Q: What does TPSS give for TiMoCN (#156)?
A: The density of states within about 0.2 eV of the Fermi level is 0.874 states/eV per atom and the mean Fermi velocity is 2.585 10⁵ m/s.

Task: estimate the DFT-r2SCAN result for Au2CuInSn (#156) (-4.5% (11-20) biaxial strain).
Answer: strain normal to the (11-20) plane 7.211 %

Q: What does DFT-PBEsol give for a freestanding sheet of WMoSeTe3 (remark: doubtful)?
A: The energy of formation is -0.3 eV per atom.

Q: What does DFT-PBEsol give for Ba2TiSnO6 (#123) (under biaxial strain of +3% in the (001) plane, other dimensions fixed)?
A: The mean in-plane stress, positive in tension is 9.699 GPa.

Q: What does DFT-PBE give for xenotime YPO4 (#141)?
A: The energy of formation is -3.1 eV per atom.

Task: estimate the optB88-vdW result for W3ZrS4Se4 (#187) (-2.4% (0001) biaxial strain).
Answer: density of states within about 0.4 eV of the Fermi level 0.273 states/eV per atom, energy relative to the unstrained cell 14.20 meV/atom and mean in-plane stress, positive in tension -4.712 GPa

Q: What does DFT-PBE give for KLiH2Te2 (#6)?
A: The energy of formation is -0.4 eV per atom.

Q: What does DFT-PBE give for vacancy-ordered double perovskite K2PtBr6 (#225)?
A: The lattice constant a is 10.57 Å, the density is 4.235 g/cm³ and the mean distance to the nearest neighbour is 2.776 Å.
Experimentally, K2PtBr6 (Fm-3m) has a = 10.38 Å (K2PtCl6 type (J1_1)) and a density of 4.66 g/cm³ (297 K).

Task: estimate the DFT (LDA) result for CrPtS4 (#10) (+3% (100) biaxial strain).
Answer: density of states within about 0.2 eV of the Fermi level 0.455 states/eV per atom, spin polarisation near the Fermi level 41.32 % and largest spin moment on one atom 2.561 μB

Task: estimate the PET-OMAD-S (machine-learned potential) result for chalcopyrite MgGeAs2.
Answer: elastic constant C44 32.49 GPa, Poisson's ratio (Hill average) 0.305, longitudinal speed of sound in a polycrystal 4.593 km/s, transverse speed of sound in a polycrystal 2.431 km/s and elastic Debye temperature 278.0 K

Task: estimate the DFT-PBE result for MgCdF4 (#65).
Answer: volume 14 Å³ per atom

Task: estimate the DFT-PBEsol result for C11Si (#8).
Answer: calculated band gap 2.0 eV

Q: What does r²SCAN+D3(BJ) give for trigonal Se (#154)?
A: The volume is 27 Å³ per atom.
Measurements on it find a volume of 27.10 Å³/atom (diffraction).

Q: What does PBE+D4 give for Mg4As2Te (#123)?
A: The density of states within about 0.2 eV of the Fermi level is 0.434 states/eV per atom.

Q: What does HSE06@PBE give for In2SeS (#186) (at 4 gigapascals)?
A: The calculated band gap is 1.5 eV.

Q: What does revPBE give for CdTiSi2O7 (#5)?
A: The mean electron mass is 2.08 electron masses.